Task: estimate the r²SCAN result for Ca3Al2Ge2 in Immm.
Answer: ωp 2.6 eV, square root of the mean-square Fermi velocity 0.52 ×10⁶ m/s, logarithmic average phonon frequency ω_log 17 meV, Allen–Dynes root-mean-square phonon frequency ω2 21 meV, λ⟨ω²⟩ 120 meV² and phonon energy at 50% of the integrated e-ph coupling strength λ 17 meV

Task: estimate the r²SCAN result for Al6 Fe1 in Cmcm.
Answer: ωp 3.3 eV, square root of the mean-square Fermi velocity 0.41 ×10⁶ m/s, DOS at EF summed over both spin channels 0.35 per eV per atom, dimensionless electron–phonon coupling (EPC) strength λ 0.45, transport e-ph coupling strength (λtr) 0.45 and phonon energy at 50% of the integrated transport EPC strength λtr 26 meV

Q: What does r²SCAN give for As1 P1 Se2 Y4 in P2/m?
A: The ωp is 4.5 eV, the square root of the mean-square Fermi velocity is 0.73 ×10⁶ m/s, the DOS at EF summed over both spin channels is 0.35 per eV per atom, the dimensionless electron–phonon coupling (EPC) strength λ is 0.30, the transport e-ph coupling strength (λtr) is 0.36 and the phonon energy at 50% of the integrated transport EPC strength λtr is 18 meV.

Q: What does r²SCAN give for Ga3 La1 Mg4 in P4/mmm?
A: The ωp is 4.4 eV, the square root of the mean-square Fermi velocity is 0.73 ×10⁶ m/s, the DOS at EF summed over both spin channels is 0.32 per eV per atom, the dimensionless electron–phonon coupling (EPC) strength λ is 0.26, the transport e-ph coupling strength (λtr) is 0.25 and the phonon energy at 50% of the integrated transport EPC strength λtr is 13 meV.

Task: estimate the r²SCAN result for Rh3 Te8 in R-3.
Answer: ωp 2.4 eV, square root of the mean-square Fermi velocity 0.42 ×10⁶ m/s, DOS at EF summed over both spin channels 0.31 per eV per atom, dimensionless electron–phonon coupling (EPC) strength λ 0.35, transport e-ph coupling strength (λtr) 0.36 and phonon energy at 50% of the integrated transport EPC strength λtr 13 meV

Task: estimate the r²SCAN result for La1 Rh1 Sn1 in P-62m.
Answer: ωp 2.7 eV, square root of the mean-square Fermi velocity 0.25 ×10⁶ m/s, DOS at EF summed over both spin channels 1.01 per eV per atom, dimensionless electron–phonon coupling (EPC) strength λ 0.99, transport e-ph coupling strength (λtr) 0.89 and phonon energy at 50% of the integrated transport EPC strength λtr 11 meV
Experimentally, it has an electron–phonon coupling constant of 0.47 (single crystal, by McMillan's formula, McMillan formula with mu* = 0.10).

Q: What does PBEsol with spin–orbit coupling give for hexagonal Ni3Sn?
A: The ωp is 4.0 eV, the square root of the mean-square Fermi velocity is 0.37 ×10⁶ m/s, the DOS at EF summed over both spin channels is 0.54 per eV per atom, the dimensionless electron–phonon coupling (EPC) strength λ is 0.15, the transport e-ph coupling strength (λtr) is 0.16 and the phonon energy at 50% of the integrated transport EPC strength λtr is 19 meV.

Task: estimate the r²SCAN result for C1 N1 Ti4 in P2_1/c.
Answer: ωp 3.5 eV, square root of the mean-square Fermi velocity 0.33 ×10⁶ m/s, DOS at EF summed over both spin channels 0.53 per eV per atom, dimensionless electron–phonon coupling (EPC) strength λ 0.35, transport e-ph coupling strength (λtr) 0.36 and phonon energy at 50% of the integrated transport EPC strength λtr 31 meV

Task: estimate the PBEsol with spin–orbit coupling result for A15 Zr3Au in Pm-3n.
Answer: ωp 3.8 eV, square root of the mean-square Fermi velocity 0.32 ×10⁶ m/s, logarithmic average phonon frequency ω_log 15 meV, Allen–Dynes root-mean-square phonon frequency ω2 16 meV, λ⟨ω²⟩ 170 meV² and phonon energy at 50% of the integrated e-ph coupling strength λ 15 meV

Q: What does r²SCAN give for Ge2 Ru2 Sr1 in I4/mmm?
A: The ωp is 2.8 eV, the square root of the mean-square Fermi velocity is 0.40 ×10⁶ m/s, the logarithmic average phonon frequency ω_log is 16 meV, the Allen–Dynes root-mean-square phonon frequency ω2 is 20 meV, the λ⟨ω²⟩ is 83 meV² and the phonon energy at 50% of the integrated e-ph coupling strength λ is 15 meV.

Task: estimate the PBEsol with spin–orbit coupling result for ScOsGe in P-62m.
Answer: Drude plasma frequency in the a direction 0.97 eV and ħω_p,c 4.0 eV

Task: estimate the r²SCAN result for C2 Nb2 Zr1 in Immm.
Answer: Drude plasma frequency in the a direction 4.9 eV, Drude plasma frequency along b 4.5 eV and ħω_p,c 2.6 eV